We ran DFT (PBEsol) on a substitutional Sc impurity at the Y site (Sc_Y) in Y2PTe [P6_3/mmc, hexagonal] (1 in 16) and found that its density of electronic states g(E) within roughly 0.4 eV on either side of the Fermi level is 0.391 states/eV per atom. We ran r2SCAN+D3(BJ)-ATM on PdNbTiHf [P4mm, tetragonal] and found that its formation energy per atom is -0.33 eV/atom. We ran MACE-MPA-0 (machine-learned potential) on Mg5La2Si3 [P4mm, tetragonal] and found that its average volume per atom is 22.8 Å³/atom. We ran DFT (PBEsol) on MgAl2Se3S [Cm] and found that its shear sound speed (polycrystalline) is 2.316 km s⁻¹ and its θD from elastic constants is 267.3 K. When a (110)-oriented surface of Cu2AuRh [P4/mmm, tetragonal] (7.8 Å film) is calculated with DFT-LDA, the density of electronic states g(E) within roughly 0.2 eV on either side of the Fermi level is 1.207 states/eV per atom. We ran r2SCAN+SOC on a substitutional Pd impurity at the Rh site (Pd_Rh) in CuRh2Si [Fm-3m, cubic] (1 in 16) (remark: doubtful: it includes the strain energy of another functional's geometry) and found that its substitutional energy is 0.20 eV. We ran hybrid DFT (HSE06) on Sr substituting for Ca (4-fold site) in Ca4PdN2 [Cmcm] (1 in 16) and found that its substitutional energy is 0.19 eV. We ran r2SCAN+D3(BJ) on ordered In0.5Ga0.5Se [Pmm2, orthorhombic] and found that its electron effective mass m* is 0.13 mₑ. We ran hybrid DFT (HSE06) on a substitutional Mn impurity at the Fe site (Mn_Fe) in cubic FeBaO3 (1 in 7) (remark: doubtful: the cells may differ in a second way, such as a distortion that only some of them made, so their differences needn't come from the stated change) and found that its substitutional energy is -1.39 eV. We ran r2SCAN+rVV10 on a substitutional Se impurity at the O site (Se_O) in IrRb2O2F4 [C2/m, monoclinic] (1 in 8) (remark: doubtful: it includes the strain energy of another functional's geometry) and found that its substitutional energy is 2.59 eV. We ran DFT (r2SCAN) on a (100)-oriented surface of RuV7 [I4/mmm, tetragonal] (8.4 Å film) and found that its ⟨dNN⟩ is 2.479 Å, its slab thickness d between the centres of the outermost atoms is 6.309 Å and its minimum nearest-neighbour distance is 2.427 Å. When a (11-20)-oriented surface of PtSrSb [P-6m2, hexagonal] (4.5 Å film) is calculated with r2SCAN+SOC, the calculated energy band gap is 0.00 eV. We ran HSE06+D3(BJ) on an isolated sheet of CaC12 [P6/mmm, hexagonal] (1 layer) (remark: doubtful: it includes the strain energy of another functional's geometry) and found that its formation energy per atom is 0.04 eV/atom. We ran r2SCAN+rVV10 on W6Ta [R-3, rhombohedral] and found that its density of electronic states g(E) within roughly 0.2 eV on either side of the Fermi level is 0.345 states/eV per atom. When the (010) surface of Ba2Al [C2/m] (6.8 Å film) is calculated with DFT (r2SCAN), the ⟨dNN⟩ is 3.251 Å, the slab thickness d between the centres of the outermost atoms is 6.410 Å and the minimum nearest-neighbour distance is 2.682 Å. We ran DFT-LDA on a (110)-oriented surface of ZrScN2 [P4/mmm, tetragonal] (11.3 Å film) (remark: doubtful: it includes the strain energy of another functional's geometry) and found that its specific surface energy is 1.77 J m-2. We ran DFT (r2SCAN) on Hf2TiS6 [P-31m, trigonal] (remark: doubtful: it includes the strain energy of another functional's geometry) and found that its formation energy per atom is -1.71 eV/atom. When Sn6Ti2S2AsSe13 [Cm, monoclinic] is calculated with DFT-LDA, the density of electronic states g(E) within roughly 0.4 eV on either side of the Fermi level is 0.343 states/eV per atom. We ran DFT (PBEsol) on a neutral Pt vacancy (V_Pt) (site 3 of 4) in AlPt9Nb2 [P4/mmm, tetragonal] (24-atom cell, from the pure elements) and found that its E_form is 2.19 eV. When LaPSe [Pnma, orthorhombic] is calculated with DFT (PBEsol), the electron effective mass m* is 0.34 mₑ. When a neutral Au-on-In antisite (Au_In) (next to 1 Ag, 1 Au, 3 In and 4 Ni) in In6AgAuNi4 [P2/m, monoclinic] (36-atom cell, from the pure elements) is calculated with DFT (PBEsol), the E_form is 0.47 eV. When a (110)-oriented surface of Cu2Au3Ge [P4/mmm, tetragonal] (8.8 Å film) is calculated with SCAN+rVV10 (remark: doubtful), the density of electronic states g(E) within roughly 0.2 eV on either side of the Fermi level is 0.264 states/eV per atom. We ran MACE-MPA-0+D3(BJ) (machine-learned potential) on a substitutional Y impurity at the Bi site (Y_Bi) (next to 3 Cl and 3 Se) in Bi2SSeCl2 [P3m1, trigonal] (1 in 8) and found that its substitutional energy is -4.23 eV. We ran DFT-LDA on a (110)-oriented surface of ZnRu5Ta4 [P4/mmm, tetragonal] (4.5 Å film) (remark: doubtful: it includes the strain energy of another functional's geometry) and found that its specific surface energy is 2.65 J m-2. We ran PBEsol+DMFT on a (100)-oriented surface of IrFe2 [C2/m, monoclinic] (8.3 Å film) and found that its largest persistent d-electron local moment in the paramagnet is 2.774 Bohr magnetons and its largest instantaneous d-electron local moment is 2.935 Bohr magnetons. When a (010)-oriented surface of HgTl2Se2 [Pbam, orthorhombic] (22.8 Å film) is calculated with r2SCAN+rVV10, the conduction band minimum below the vacuum level is 4.60 eV. We ran r2SCAN+D3(BJ) on ordered Hf0.75Ti0.25Te2 [R-3m, rhombohedral] and found that its formation energy per atom is -0.93 eV/atom. When Cs2KRbCa4Bi4 [I4mm] is calculated with DFT-LDA, the electron effective mass m* is 0.17 mₑ. When a (10-10) surface slab of GaFe3 (about 13 Å thick, with Co for the outermost Fe) is calculated with DFT (PBEsol), the net spin moment is 1.54 μ_B/atom. We ran DFT (PBEsol) on α-LiGaO2 [R-3m] and found that its calculated energy band gap is 3.98 eV. Experimentally, LiGaO2 (Pna21) has a band gap of 5.6 eV (powder, optical band gap). When BiY4Te3 [I4/mmm, tetragonal] is calculated with HSE12s, the calculated energy band gap is 0.00 eV. When a neutral interstitial B atom (B_i) in GaFe3Ge2 [P6/mmm, hexagonal] (36-atom cell, from the pure elements) is calculated with MACE-MPA-0 (machine-learned potential), the E_form is 2.04 eV.